Calculated properties

| compound | symmetry | system | theory | remark | result | measured |
|---|---|---|---|---|---|---|
| ScFeGe | P-62m | - | PBE | - | electronic density of states near the Fermi level (within about 0.2 eV) 1.020 states/eV per atom; near-EF spin polarization -48.36 %; max. atomic spin moment ms 2.005 μ_B | ordered moment 0.53 μB (for Fe, at 4 K, by neutron diffraction, on a single crystal) |
| CsCl-type RbBr | Pm-3m | uniaxial strain ∥ [110]: +1.5% | PBEsol | without LO-TO splitting | highest Γ-point phonon frequency 80 cm-1 | RbBr (Fm-3m): highest zone-centre phonon 88 cm⁻¹ (film, far-infrared transmission) |